compound  space group  case  expt.  method  remark  result
GaAlNP  Pmc21  -  -  DFT (PBEsol)  doubtful: the gap is so narrow that the bands may be crossed or inverted  computed smallest direct gap 0.263 eV
C3HfNbW  I4mm, no. 107  -  -  HSE06 hybrid DFT  -  near-Fermi-level density of states (DOS, window half-width ≈ 0.2 eV) 0.306 states/eV per atom
Rb2CsTcO4  I-4  -  -  r2SCAN meta-GGA  doubtful  directional harmonic mean hole mass ⟨1/m_h*⟩⁻¹ 5.616 mₑ
HgPbS2  P-4m2  -  -  PET-OMAD-S (machine-learned potential)  -  volume per atom 29.7 Å^3/atom
As3In4N  Cm, no. 8  -  -  vdW-DF-C09  -  volume per atom 25.1 Å^3/atom
CdS4Se2Zn5  P3m1, no. 156  under 1 GPa  -  DFT (PBEsol)  -  static relative permittivity 9.4
Ba2SrCd2  P-3m1  -  -  r2SCAN meta-GGA  -  e-ph resistivity at 300 K (I ∥ ab) 113.4 μΩ-cm; e-ph resistivity at 300 K (I ∥ c) 61.04 μΩ-cm; λ_e-ph 0.588; electron mean free path at 300 K 3.156 nm
Rb3Ag3Sb2  R-3m  -  -  r2SCAN+SOC  -  directional harmonic mean hole mass ⟨1/m_h*⟩⁻¹ 0.764 mₑ
zirconium dialuminide  P6/mmm, no. 191  -  -  HSEsol  -  near-Fermi-level density of states (DOS, window half-width ≈ 0.2 eV) 0.298 states/eV per atom; average band velocity magnitude at E_F 8.022 10⁵ m/s
La3Sb4Sc4Y  I4mm, no. 107  -  -  DFT (PBEsol)  -  near-Fermi-level density of states (DOS, window half-width ≈ 0.4 eV) 1.168 states/eV per atom; modulus of rigidity (Hill average) 35.88 GPa; modulus of elasticity (Hill average) 91.82 GPa; maximum zone-centre vibrational frequency of the computational cell 238.9 1/cm; mixing enthalpy with respect to P4/nmm YScSb and P4/nmm LaScSb 11.45 meV atom⁻¹; polycrystalline Poisson's ratio ν (Hill average) 0.280
AgAl3Bi2Te2  P-4m2  -  -  DSH  -  computed band gap 0.77 eV
Ge5N8Zr  R-3m, no. 166  -  -  DFT (PBEsol)  doubtful  direction-averaged optical dielectric constant 8.248; lattice thermal conductivity at 300 K, averaged over x, y and z 7.442 W m-1 K-1; lattice thermal conductivity κ_⊥ (normal to c) at 300 K 6.893 W m-1 K-1; κ_ph ∥ c at 300 K 8.541 W m-1 K-1; average κ_L at 300 K (isotopically pure) 7.591 W m-1 K-1; isotropically averaged refractive index n(λ → ∞) 2.872
Mg5O6Ta  C2/m, no. 12  -  -  DFT-LDA  doubtful: a missing or small moment may come from starting with too little spin, or none  near-Fermi-level density of states (DOS, window half-width ≈ 0.4 eV) 0.536 states/eV per atom
ordered PbGe0.5Sn0.5  P3m1, no. 156  -  -  DFT (PBEsol)  without LO-TO splitting  ω_max(Γ) 173 1/cm
RhAlF6  R-3  -  -  DFT (PBEsol)  -  modulus of rigidity (Hill average) 47.09 GPa; modulus of elasticity (Hill average) 107.1 GPa; elastic stiffness coefficient c11 98.81 GPa; elastic stiffness coefficient c12 -9.08 GPa; elastic stiffness coefficient c13 43.00 GPa
Au2CaIn2Mg  P-3m1, no. 164  lattice parameters set to SrMgAu2In2 values  -  HSE06 hybrid DFT  without LO-TO splitting  ω_max(Γ) 179 1/cm
Bi4O7  P-1, no. 2  +2% equibiaxial strain in (001)  unstrained Bi4O7 (P-1): volume 15.47 Å³/atom (diffraction)  r2SCAN meta-GGA  -  volume per atom 16.1 Å^3/atom
YPb2  Cmcm  +1.5% biaxial strain in the (100) plane, other dimensions held  -  DFT-LDA  -  computed band gap 0.00 eV
BNaPd3  P6/mmm, no. 191  -  -  mBEEF  -  ΔH_f -0.40 eV atom⁻¹
As3B4Ga2Sb3  P3m1, no. 156  -1% equibiaxial strain in (0001)  -  DFT (PBEsol)  -  lowest ω_opt(Γ) (< 0 if imaginary) 46.13 1/cm
MgYNi2Si2  P-3m1  -  -  DFT (PBEsol)  -  volume per atom 15.3 Å^3/atom
Hf3OTa  Pm-3m, no. 221  uniaxial [110] strain of +1.5%  -  PET-OMat-S (machine-learned potential)  -  elastic strain energy 2.139 meV atom⁻¹; tension-positive uniaxial stress 2.655 GPa
Pb5Ge2S5Se2  R3m  -  -  HSE06 hybrid DFT  -  volume per atom 25.6 Å^3/atom
Ga5P4Bi  R3m  -  -  MS0  -  volume per atom 22.3 Å^3/atom
F6Fr2Hf  P-3m1, no. 164  -  -  r2SCAN meta-GGA  -  m_e* 0.44 mₑ
AlB2-type vanadium diboride  P6/mmm, no. 191  -  formation enthalpy -48.7 kcal/mol (298 K)  HSE06 hybrid DFT  doubtful: it includes the strain energy of another functional's geometry  ΔH_f -0.81 eV atom⁻¹
BrCl2Ga  P1, no. 1  -  -  HSE06+D3  -  computed smallest direct gap 4.511 eV
AgRu2W  Cmcm, no. 63  -  -  DFT (PBEsol)  without LO-TO splitting  ω_max(Γ) 247 1/cm
Hg3SeTe4Zn2  R3m, no. 160  -  -  r2SCAN meta-GGA  -  ΔH_f -0.33 eV atom⁻¹
CuAu2AsSe4  I-42m  -  -  HSE06 hybrid DFT  -  near-Fermi-level density of states (DOS, window half-width ≈ 0.4 eV) 0.116 states/eV per atom; maximum zone-centre vibrational frequency of the computational cell 253.1 1/cm
Ag2BaS2  P-3m1, no. 164  -  -  DFT (PBEsol)  doubtful  direction-averaged optical dielectric constant 7.948; isotropically averaged refractive index n(λ → ∞) 2.819
Ga2NSc6  Fm-3m, no. 225  +0.5% equibiaxial strain in (001)  -  r2SCAN meta-GGA  -  volume per atom 18.9 Å^3/atom